formula	space group	system	functional	result	lab value
NbNO(1 0 0) slab	I4_1md	5.9 Å film	HSE06@PBE	computed bandgap 2.67 eV	NbNO (P21/c): band gap = 2.3 eV (film, 40 nm, (100) face, absorption edge from transmittance and reflectance)
InTe-I	-	Br_Te, 25% Br	DFT (PBE)	computed energy gap between occupied and unoccupied states 0.000 eV	-